{"formula": "rhombohedral ordered In0.5Ga0.5AlO3", "sg": "R3, rhombohedral", "case": "-1.5% biaxial strain in the (0001) plane", "xc": "SevenNet-0 (machine-learned potential)", "E(ε) − E(0) [meV atom⁻¹]": 6.084, "direction-averaged in-plane stress σip (positive for tension) [GPa]": -6.544}
{"formula": "trigonal AlGaNSb", "sg": "P3m1, trigonal", "case": "on the lattice of InAlNSb", "xc": "PBE", "mean density of states in a window of roughly ±0.2 eV centred on EF [states/eV per atom]": 0.325}
{"formula": "orthorhombic CN4Nb3V2", "sg": "Amm2, orthorhombic", "xc": "PBEsol", "computed bandgap energy [eV]": 0.00}
{"formula": "Zn2SnSiO6", "sg": "R3", "case": "+1.2% biaxial strain in the (0001) plane", "xc": "PBE0@PBE", "computed bandgap energy [eV]": 4.82}
{"formula": "tetragonal O6PbRu2Sr", "sg": "I-42m, tetragonal", "case": "-0.5% biaxial strain in the (001) plane", "xc": "MACE-MPA-0 (machine-learned potential)", "cell volume per atom [Å3/atom]": 12.7}
{"formula": "HfSeTe", "case": "nanosheet, +2% biaxial strain in its plane", "xc": "r²SCAN", "remark": "doubtful", "electron affinity (EA) [eV]": 4.65}
{"formula": "orthorhombic ordered Ge0.25Si0.75", "sg": "Fmm2, orthorhombic", "case": "-1.5% uniaxial strain along [001]", "xc": "GFN1-xTB (tight binding)", "lowest zone-centre optic mode frequency (negative when imaginary) [1/cm]": 100.6}
{"formula": "kesterite CZTS", "case": "-2.25% uniaxial strain along [001], other dimensions held", "xc": "SevenNet-0 (machine-learned potential)", "E(ε) − E(0) [meV atom⁻¹]": 2.779, "uniaxial stress σ (positive in tension) [GPa]": -1.955}
{"formula": "cubic manganese(II,III) oxide", "expt.": "Mn3O4 (tetragonal spinel, I41/amd): highest zone-centre phonon = 660 cm⁻¹ (single crystal, 300 K, Raman scattering)", "xc": "PET-OMat-S (machine-learned potential)", "remark": "without LO-TO splitting", "highest phonon wavenumber at q = 0 (without LO–TO splitting) [1/cm]": 519}
{"formula": "orthorhombic barium titanate (BaTiO3)", "sg": "Amm2, orthorhombic", "case": "+3% uniaxial strain along [010]", "xc": "SevenNet-0 (machine-learned potential)", "E(ε) − E(0) [meV atom⁻¹]": 4.587, "uniaxial stress σ (positive in tension) [GPa]": 3.380}
{"formula": "monoclinic ordered Sn0.4375Ge0.1875Si0.375", "sg": "Pm, monoclinic", "xc": "PBEsol", "mean density of states in a window of roughly ±0.4 eV centred on EF [states/eV per atom]": 0.169}
{"formula": "Ga3AlN4", "sg": "Cm", "xc": "MACE-MPA-0 (machine-learned potential)", "E_form [eV atom⁻¹]": -0.77}